DFT results

- Ga4TeSe5 (C2, No. 5): PBEsol formation enthalpy -0.36 eV atom⁻¹
- TiO2-II (Pbcn): MACE-MPA-0 (machine-learned potential) formation enthalpy -3.17 eV atom⁻¹; vs lab value: TiO2 (phase not stated): formation enthalpy -912 kJ/mol (298 K)
- Mo2IrO6 (P-3m1): rMS-RPBEl (remark: not the ground state) formation enthalpy -1.01 eV atom⁻¹
- CsAgF3 (I4/mcm, No. 140): r2SCAN+rVV10 (remark: doubtful: it includes the strain energy of another functional's geometry) formation enthalpy -2.15 eV atom⁻¹
- TaTiCo10 (Pmmm, No. 47): r2SCAN (remark: doubtful) formation enthalpy -0.08 eV atom⁻¹
- SrAu4Sn (F-43m, No. 216): PBEsol formation enthalpy -0.42 eV atom⁻¹
- SnTiPtSe6 (P-31m, No. 162): rev-vdW-DF2 formation enthalpy -0.60 eV atom⁻¹
- Y4SnPTe2 (P2/m, No. 10): SevenNet-0 (machine-learned potential) formation enthalpy -1.36 eV atom⁻¹
- Li2MgCdSb2 (P-4m2, No. 115): PBEsol+D3(BJ) formation enthalpy -0.45 eV atom⁻¹
- AlCu5 (P2/m, No. 10): HSE06 formation enthalpy -0.10 eV atom⁻¹
- bismuth monotelluride (Fm-3m, No. 225): optB86b-vdW (remark: doubtful: it includes the strain energy of another functional's geometry) formation enthalpy -0.08 eV atom⁻¹; vs lab value: BiTe (P-3m1): formation enthalpy -34 kJ/mol (298 K, EMF of concentration cells)
- B2AsSb (Aem2, No. 39): MACE-MPA-0 (machine-learned potential) formation enthalpy 0.23 eV atom⁻¹